Simulation summary

crystal	space group	system	expt.	method	result
orthorhombic AlGa2PAs2	Imm2	(010)-oriented surface, thickness t = 8.0 Å	-	SCAN	conduction band minimum below the vacuum level 4.04 eV
trigonal B3BiAsSb	P3m1	(11-20)-oriented surface, thickness t = 7.3 Å	-	HSE06	calculated bandgap 0.88 eV
cubic CuAu3	Pm-3m	-	volume 15.76 Å³/atom (diffraction)	EAM (force field)	cell volume per atom 15.3 Å³ per atom
hexagonal BN	P-6m2	free-standing 2D crystal, 1L nanosheet	BN (cubic, F-43m): electron affinity -0.3 eV	rev-vdW-DF2	conduction band minimum below the vacuum level 1.68 eV
PdTeSe	C2/m	(010) surface, 7.9 Å film	-	PBE	work function 4.86 eV
Cd2Zn2Se3Te	Cm	(010) surface, 6.3 Å film	-	PET-OMAD-S (machine-learned potential)	surface energy γ 0.27 J/m²
anhydrite-type NaO4Cl	-	(001)-oriented surface, thickness t = 14.2 Å	-	PET-OMat-S (machine-learned potential)	surface energy γ 0.12 J/m²
orthorhombic CuPtO2	Pmna	(110)-oriented surface, thickness t = 4.9 Å	-	r2SCAN	density of electronic states g(E) within roughly 0.2 eV on either side of the Fermi level 0.591 states/eV per atom
InGa7Se8	P-42m	-	-	PBEsol	formation energy from the elements -0.39 eV/atom
norsethite MgBaC2O6	R-3m	(11-20)-oriented surface, thickness t = 10.1 Å	-	HSE06@PBE	calculated bandgap 5.93 eV
CdZnSSe	R3m	(11-20) surface, 8.0 Å film	-	HSE06@PBE	conduction band minimum below the vacuum level 3.77 eV
Ca2Si	Fm-3m	(111) surface, 4.1 Å film	-	HSE06@PBE	valence band maximum below the vacuum level 2.93 eV
rhombohedral SnSb2Se2Te2	R3m	-	-	vdW-DF-cx	formation energy from the elements -0.26 eV/atom
rhombohedral AlScO3	R-3	-	-	rigid-ion Morse (force field)	lowest Γ-point phonon frequency excluding acoustic modes (imaginary reported as negative) 239.5 cm-1
trigonal AlGaPAs	P3m1	(11-20)-oriented surface, thickness t = 7.9 Å	-	HSE06@PBE	valence band maximum below the vacuum level 5.80 eV
trigonal Zn5CdS3Te3	P3m1	phosphorus-for-tellurium substitution (next to 1 Cd and 3 Zn), substitution level 1/9	-	LDA	substitution energy 0.22 eV